First-principles data

[r²SCAN] ScCo2GeC(111) [Cmcm], treated as non-magnetic: surface energy = 2.05 J/m2
[DD-r2SCANH] rock-salt MgS [Fm-3m]: calculated Eg = 4.70 eV
[r2SCAN+rVV10] pyrite-type zinc diselenide: formation energy per atom = -0.45 eV atom⁻¹
[r²SCAN] orthorhombic gadolinium chromite: average volume per atom = 11.2 Å3/atom [lab value: volume = 11.13 Å³/atom (diffraction)]
[r²SCAN] Al26BP27(110) [F-43m]: E_vac − E_VBM = 5.89 eV
[r²SCAN] CuIr2O6(10-10) [P321]: WF = 6.18 eV
[r²SCAN] GdCd2Sn [I4/mmm]: average volume per atom = 25.1 Å3/atom
[r²SCAN] thenardite-type cadmium orthosilicate: formation energy per atom = -2.07 eV atom⁻¹